r2SCAN predicts that Sc8Te3Se9 (#5) has a volume of 25.8 Å³ per atom.
HSE06 gives CsCl-type TiNi (pressurized to 8 GPa) a volume of 12.7 Å³ per atom. When TiNi (P21/m) at ambient pressure is measured, the volume is 13.64 Å³/atom (diffraction).
r2SCAN predicts that Al3Cu2NiHfSc2 (#44) has a volume of 16.1 Å³ per atom.
LDA predicts that AuInSc2Se4 (#10) has a volume of 21.8 Å³ per atom.
r2SCAN gives AgCr4MnSe8 (F-43m) a volume of 21.6 Å³ per atom.
PET-MAD-S 1.6 (machine-learned potential) gives Cs2TeAt6 (I4/mmm) a volume of 52.5 Å³ per atom.
PBEsol gives Zr5HfC3N3 (#8) a volume of 12.2 Å³ per atom.
PET-OMat-S (machine-learned potential) predicts that Au2HgMg3 (#123) has a volume of 19.1 Å³ per atom.
r2SCAN gives CoTa2 (#140) (-3% strain applied along the [110] axis) a volume of 15.2 Å³ per atom. Experimentally, unstrained CoTa2 (I4/mcm) has a volume of 15.49 Å³/atom (diffraction).
MACE-MPA-0 (machine-learned potential) predicts that Ir2CoGe4 (#12) has a volume of 15.7 Å³ per atom.
PBEsol gives CaPbSn2O6 (Pmm2) (at 3 GPa) a volume of 13.1 Å³ per atom.
r2SCAN predicts that Zn4STe3 (#160) has a volume of 26.2 Å³ per atom.
PET-OMAD-S (machine-learned potential) gives Al4Li3RbH4 (#6) a volume of 19.1 Å³ per atom.
r2SCAN gives InNi3 (#139) a volume of 12.6 Å³ per atom.
PET-MAD-S 1.6 (machine-learned potential) predicts that SnCuAu2Te4 (#121) has a volume of 30.4 Å³ per atom.
OFR2 predicts that Fe3Mn (#194) (remark: doubtful) has a volume of 9.9 Å³ per atom.